{"compound": "PtAlPb", "space_group": "F4̄3m", "method": "PBEsol+SOC", "mean atomic volume [Å³ per atom]": 20.8}
{"compound": "PdSiS4", "space_group": "P-1", "method": "r2SCAN+D3(BJ)", "mean atomic volume [Å³ per atom]": 18.5}
{"compound": "MnPbO₃", "space_group": "R3̄", "method": "DFT-PBEsol", "mean atomic volume [Å³ per atom]": 15.0}
{"compound": "MgGa₂Se₂Te₂", "space_group": "C2", "method": "DFT-PBEsol", "mean atomic volume [Å³ per atom]": 28.2}
{"compound": "SrLaAuGa", "space_group": "F4̄3m", "method": "PET-OMat-S (machine-learned potential)", "mean atomic volume [Å³ per atom]": 27.9}
{"compound": "YScIn2N4", "space_group": "R-3m", "system": "-0.8% uniaxial strain along [0001]", "method": "DFT-r2SCAN", "mean atomic volume [Å³ per atom]": 12.8}
{"compound": "Ru₂CuAl₃", "space_group": "Amm2", "method": "DFT-r2SCAN", "mean atomic volume [Å³ per atom]": 13.5}
{"compound": "Ta2Cu3IrAl2", "space_group": "P4mm", "method": "BEEF-vdW", "mean atomic volume [Å³ per atom]": 14.5}
{"compound": "In₃BP₃As", "space_group": "R3m", "method": "DFT-PBEsol", "mean atomic volume [Å³ per atom]": 22.5}
{"compound": "WNi₃", "space_group": "Pm3̄m", "method": "rev-vdW-DF2", "mean atomic volume [Å³ per atom]": 11.9}
{"compound": "B1 NbC", "method": "DFT-HSE06", "mean atomic volume [Å³ per atom]": 11.0, "experimental value": "volume 11.16 Å³/atom (diffraction)"}
{"compound": "SnGe3C2", "space_group": "P3m1", "system": "+1.6% biaxial strain in the (0001) plane", "method": "DFT-r2SCAN", "mean atomic volume [Å³ per atom]": 17.4}